Compound & Space group & System & Functional & Bulk modulus [GPa] & experiment \\
\hline
B2 cobalt aluminide & No. 221 & - & DFT-r2SCAN & 178 & bulk modulus = 162 GPa (CsCl type) \\
zinc-blende indium phosphide & No. 216 & - & B3LYP & 60 & bulk modulus = 71.1 GPa (zincblende, single crystal, 300 K, from measured elastic constants, ultrasonic wave velocities) \\
monticellite (calcium magnesium orthosilicate) & No. 62 & - & PBE0 & 108 & bulk modulus = 113 GPa (monticellite, single crystal, pressure derivative assumed 4, static compression XRD) \\
rock-salt samarium monotelluride & - & valence configuration includes 4f & PBE0 & 34 & bulk modulus = 40 GPa (cubic) \\
copper(II) metaarsenite & No. 135 & - & vdW-DF3-opt2 & 34 & - \\
C-type lutetium oxide & - & - & PET-OMat, Reuss's bound at 300 K, on a structure that the potential relaxed and DFT didn't & 149 & bulk modulus = 161 GPa (powder, sonic resonance) \\
rhombohedral bismuth & No. 166 & - & revPBE+D3 & 43 & bulk modulus = 31.5 GPa (298 K, isothermal) \\
diamond-cubic germanium & No. 227 & - & PET-MAD, Reuss's bound at 300 K, on a structure that the potential relaxed and DFT didn't & 58 & bulk modulus = 75 GPa (4-coordinated) \\
antifluorite diberyllium boride & - & - & PET-OMat, Reuss's bound at 300 K, on a structure that the potential relaxed and DFT didn't & 133 & bulk modulus = 124 GPa (298 K, adiabatic) \\
B27 iron monoboride & - & - & AM05 & 321 & bulk modulus = 248 GPa (powder, X-ray diffraction in a diamond anvil cell to 24 GPa) \\
rock-salt ytterbium monoselenide & - & - & optB86b-vdW & 58 & bulk modulus = 61 GPa (298 K) \\
lithium tetraborate & No. 110 & - & BLYP, Reuss's bound, as under hydrostatic pressure & 39 & - \\